Benchmark for LaRh6Si4 (P-6m2)

### Lattice constant a
| source | value | notes |
|---|---|---|
| r²SCAN | 7.007 Å | calculated |
| lab | 7.006 Å | single crystal, single-crystal X-ray diffraction |

### Lattice constant c
| source | value | notes |
|---|---|---|
| r²SCAN | 3.817 Å | calculated |
| lab | 3.805 Å | single crystal, single-crystal X-ray diffraction |